Computed values

rock salt PbS / DFT-PBEsol (remark: doubtful) / average lattice thermal conductivity at 300 K: 1.994 W/(m K) / directionally averaged lattice thermal conductivity at 300 K without isotope scattering: 1.996 W/(m K); vs measured: thermal conductivity 2.3 W/(m K) (300 K)
ordered Ga₀.₅Al₀.₅N (space group P3m1, no. 156) / PET-OMAD-S (machine-learned potential) / average lattice thermal conductivity at 300 K: 165.5 W/(m K) / phonon thermal conductivity perpendicular to the c-axis at 300 K: 189.8 W/(m K) / c-axis lattice thermal conductivity at 300 K: 116.9 W/(m K) / directionally averaged lattice thermal conductivity at 300 K without isotope scattering: 177.8 W/(m K)
rock-salt SrSe (space group Fm-3m), +3% biaxial strain in the (001) plane / PET-OMat-S (machine-learned potential) / average lattice thermal conductivity at 300 K: 7.240 W/(m K) / phonon thermal conductivity perpendicular to the c-axis at 300 K: 5.937 W/(m K) / c-axis lattice thermal conductivity at 300 K: 9.844 W/(m K) / directionally averaged lattice thermal conductivity at 300 K without isotope scattering: 7.480 W/(m K)
macedonite (PbTiO₃), P = 4 GPa / PET-MAD-S 1.6 (machine-learned potential) / average lattice thermal conductivity at 300 K: 4.304 W/(m K) / phonon thermal conductivity perpendicular to the c-axis at 300 K: 5.032 W/(m K) / c-axis lattice thermal conductivity at 300 K: 2.849 W/(m K) / directionally averaged lattice thermal conductivity at 300 K without isotope scattering: 4.315 W/(m K); vs measured: PbTiO3 (P4mm) at ambient pressure: thermal conductivity 2 W/(m K) (single crystal), thermal conductivity 5.03 W/(m K) (300 K)
ScAlN2 (space group P-4m2), +0.75% biaxial strain in the (100) plane / PET-OMat-S (machine-learned potential) / average lattice thermal conductivity at 300 K: 85.13 W/(m K) / phonon thermal conductivity perpendicular to the c-axis at 300 K: 95.51 W/(m K) / c-axis lattice thermal conductivity at 300 K: 64.38 W/(m K) / directionally averaged lattice thermal conductivity at 300 K without isotope scattering: 85.20 W/(m K)
wurtzite MgO / PET-MAD-S 1.6 (machine-learned potential) / average lattice thermal conductivity at 300 K: 93.90 W/(m K) / phonon thermal conductivity perpendicular to the c-axis at 300 K: 83.59 W/(m K) / c-axis lattice thermal conductivity at 300 K: 114.5 W/(m K) / directionally averaged lattice thermal conductivity at 300 K without isotope scattering: 103.9 W/(m K); vs measured: MgO (Fm-3m): thermal conductivity 40 W/(m K) (ceramic, 293 K, dense), thermal conductivity 42 W/(m K) (ceramic, 293 K, commercial material); MgO (cubic, Fm-3m): thermal conductivity 37.7 W/(m K) (311 K)
Al₂BP₃ (space group I4̄m2, no. 119), [100] axis strained uniaxially by -1% / PET-OMat-S (machine-learned potential) / average lattice thermal conductivity at 300 K: 46.30 W/(m K) / phonon thermal conductivity perpendicular to the c-axis at 300 K: 50.66 W/(m K) / directionally averaged lattice thermal conductivity at 300 K without isotope scattering: 46.66 W/(m K)
B6O (space group R-3m), -1% biaxial strain in the (0001) plane / PET-OMAD-S (machine-learned potential) / average lattice thermal conductivity at 300 K: 211.5 W/(m K) / phonon thermal conductivity perpendicular to the c-axis at 300 K: 226.1 W/(m K) / c-axis lattice thermal conductivity at 300 K: 182.3 W/(m K) / directionally averaged lattice thermal conductivity at 300 K without isotope scattering: 246.6 W/(m K)
zinc blende GaAs, [110] axis strained uniaxially by +2.4% / PET-OMat-S (machine-learned potential) / average lattice thermal conductivity at 300 K: 29.60 W/(m K) / directionally averaged lattice thermal conductivity at 300 K without isotope scattering: 30.19 W/(m K); vs measured: unstrained GaAs (F-43m): thermal conductivity 48 W/(m K)
rock salt PbSe (space group Fm3̄m, no. 225) / DFT-PBEsol / average lattice thermal conductivity at 300 K: 1.951 W/(m K) / directionally averaged lattice thermal conductivity at 300 K without isotope scattering: 1.961 W/(m K); vs measured: thermal conductivity 0.017 W/(cm K), or 1.7 W/(m K) (298 K, lattice part)
zinc blende GaN (space group F4̄3m, no. 216) / PET-OMAD-S (machine-learned potential) / average lattice thermal conductivity at 300 K: 188.6 W/(m K) / directionally averaged lattice thermal conductivity at 300 K without isotope scattering: 248.0 W/(m K); vs measured: GaN (P63mc): thermal conductivity 220 W/(m K)
zinc blende BeS / DFT-PBEsol / average lattice thermal conductivity at 300 K: 182.6 W/(m K) / directionally averaged lattice thermal conductivity at 300 K without isotope scattering: 202.2 W/(m K)
wurtzite CdTe / PET-OMat-S (machine-learned potential) / average lattice thermal conductivity at 300 K: 4.549 W/(m K) / phonon thermal conductivity perpendicular to the c-axis at 300 K: 4.358 W/(m K) / c-axis lattice thermal conductivity at 300 K: 4.931 W/(m K) / directionally averaged lattice thermal conductivity at 300 K without isotope scattering: 4.616 W/(m K); vs measured: CdTe (F-43m): thermal conductivity 7.5 W/(m K) (300 K); CdTe (zincblende, F-43m): thermal conductivity 0.06 W/(cm K), thermal conductivity 0.0628 W/(cm K) (approximate)
Li₂CN₂ (space group I4/mmm, no. 139), sheared by +1.8% between the [100] and [001] axes / PET-MAD-S 1.6 (machine-learned potential) / average lattice thermal conductivity at 300 K: 15.58 W/(m K) / phonon thermal conductivity perpendicular to the c-axis at 300 K: 17.31 W/(m K) / c-axis lattice thermal conductivity at 300 K: 12.13 W/(m K) / directionally averaged lattice thermal conductivity at 300 K without isotope scattering: 15.86 W/(m K)
AlBPSb (space group P3m1), at 9 GPa / PET-MAD-S 1.6 (machine-learned potential) / average lattice thermal conductivity at 300 K: 93.26 W/(m K) / phonon thermal conductivity perpendicular to the c-axis at 300 K: 108.0 W/(m K) / c-axis lattice thermal conductivity at 300 K: 63.87 W/(m K) / directionally averaged lattice thermal conductivity at 300 K without isotope scattering: 97.33 W/(m K)
TiSi2C3 (space group I-4m2), -0.5% biaxial strain in the (001) plane / PET-OMAD-S (machine-learned potential) / average lattice thermal conductivity at 300 K: 114.6 W/(m K) / phonon thermal conductivity perpendicular to the c-axis at 300 K: 140.8 W/(m K) / directionally averaged lattice thermal conductivity at 300 K without isotope scattering: 127.5 W/(m K)
double perovskite Ba₂MgWO₆ (space group Fm3̄m, no. 225), P = 5 GPa / PET-OMat-S (machine-learned potential) / average lattice thermal conductivity at 300 K: 8.576 W/(m K) / directionally averaged lattice thermal conductivity at 300 K without isotope scattering: 8.681 W/(m K)
hexagonal ZnS, biaxial ε_∥ = +1.6%, (0001) plane / PET-OMat-S (machine-learned potential) / average lattice thermal conductivity at 300 K: 24.90 W/(m K) / phonon thermal conductivity perpendicular to the c-axis at 300 K: 24.40 W/(m K) / c-axis lattice thermal conductivity at 300 K: 25.89 W/(m K) / directionally averaged lattice thermal conductivity at 300 K without isotope scattering: 26.39 W/(m K); vs measured: unstrained ZnS (cubic, F-43m): thermal conductivity 26.6 W/(m K) (single crystal, 298 K); unstrained ZnS (wurtzite, P63mc): thermal conductivity 27 W/(m K) (in the basal plane); unstrained ZnS (zincblende, F-43m): thermal conductivity 0.264 W/(cm K), or 26.4 W/(m K) (273 K)
rock salt BaS, biaxial ε_∥ = +0.75%, (111) plane / PET-OMat-S+D3(BJ) (machine-learned potential) / average lattice thermal conductivity at 300 K: 7.146 W/(m K) / phonon thermal conductivity perpendicular to the c-axis at 300 K: 7.189 W/(m K) / c-axis lattice thermal conductivity at 300 K: 7.060 W/(m K) / directionally averaged lattice thermal conductivity at 300 K without isotope scattering: 7.187 W/(m K)
LiBaF3 (space group Pm-3m) / PET-OMat-S (machine-learned potential) / average lattice thermal conductivity at 300 K: 2.182 W/(m K) / directionally averaged lattice thermal conductivity at 300 K without isotope scattering: 2.191 W/(m K)
antifluorite Li₂Se (space group Fm3̄m, no. 225), [111] axis strained uniaxially by -1% / PET-MAD-S 1.6 (machine-learned potential) / average lattice thermal conductivity at 300 K: 12.01 W/(m K) / phonon thermal conductivity perpendicular to the c-axis at 300 K: 11.93 W/(m K) / c-axis lattice thermal conductivity at 300 K: 12.17 W/(m K) / directionally averaged lattice thermal conductivity at 300 K without isotope scattering: 13.16 W/(m K)
cubic diamond (C) / DFT-PBEsol / average lattice thermal conductivity at 300 K: 2351 W/(m K) / directionally averaged lattice thermal conductivity at 300 K without isotope scattering: 3238 W/(m K); vs measured: thermal conductivity 2400 W/(m K) (single crystal, 295 K)
zinc blende BeSe, P = 3 GPa / PET-OMat-S (machine-learned potential) / average lattice thermal conductivity at 300 K: 122.2 W/(m K) / directionally averaged lattice thermal conductivity at 300 K without isotope scattering: 310.6 W/(m K)
marcasite FeS2 (space group Pnnm) / PET-OMat-S (machine-learned potential) / average lattice thermal conductivity at 300 K: 60.58 W/(m K) / directionally averaged lattice thermal conductivity at 300 K without isotope scattering: 65.66 W/(m K); vs measured: FeS2 (pyrite, Pa-3): thermal conductivity 37.9 W/(m K) (273 K)
B3 AlP / PET-OMAD-S (machine-learned potential) / average lattice thermal conductivity at 300 K: 85.29 W/(m K) / directionally averaged lattice thermal conductivity at 300 K without isotope scattering: 85.29 W/(m K); vs measured: thermal conductivity 92 W/(m K) (cubic)
CaCN2 (space group R-3m), +4.5% uniaxial strain along [0001] / PET-OMat-S (machine-learned potential) / average lattice thermal conductivity at 300 K: 12.42 W/(m K) / phonon thermal conductivity perpendicular to the c-axis at 300 K: 11.56 W/(m K) / c-axis lattice thermal conductivity at 300 K: 14.13 W/(m K) / directionally averaged lattice thermal conductivity at 300 K without isotope scattering: 12.62 W/(m K)
YBi₂O₄Cl (space group P4/mmm, no. 123) / PET-MAD-S 1.6 (machine-learned potential) / average lattice thermal conductivity at 300 K: 6.335 W/(m K) / phonon thermal conductivity perpendicular to the c-axis at 300 K: 8.994 W/(m K) / c-axis lattice thermal conductivity at 300 K: 1.018 W/(m K) / directionally averaged lattice thermal conductivity at 300 K without isotope scattering: 6.359 W/(m K)
ZnO (space group F-43m) / PET-MAD-S 1.6+D3(BJ) (machine-learned potential) / average lattice thermal conductivity at 300 K: 64.35 W/(m K) / directionally averaged lattice thermal conductivity at 300 K without isotope scattering: 73.34 W/(m K); vs measured: ZnO (wurtzite, P63mc): thermal conductivity 0.54 W/(cm K) (approximate value)
α-AgGaO₂ / PET-OMat-S (machine-learned potential) / average lattice thermal conductivity at 300 K: 18.01 W/(m K) / phonon thermal conductivity perpendicular to the c-axis at 300 K: 15.46 W/(m K) / c-axis lattice thermal conductivity at 300 K: 23.12 W/(m K) / directionally averaged lattice thermal conductivity at 300 K without isotope scattering: 18.22 W/(m K)
ordered Ga₀.₅Al₀.₅P (space group P3m1, no. 156), P = 2 GPa / PET-OMAD-S+D3(BJ) (machine-learned potential) / average lattice thermal conductivity at 300 K: 45.85 W/(m K) / phonon thermal conductivity perpendicular to the c-axis at 300 K: 49.74 W/(m K) / c-axis lattice thermal conductivity at 300 K: 38.05 W/(m K) / directionally averaged lattice thermal conductivity at 300 K without isotope scattering: 47.07 W/(m K)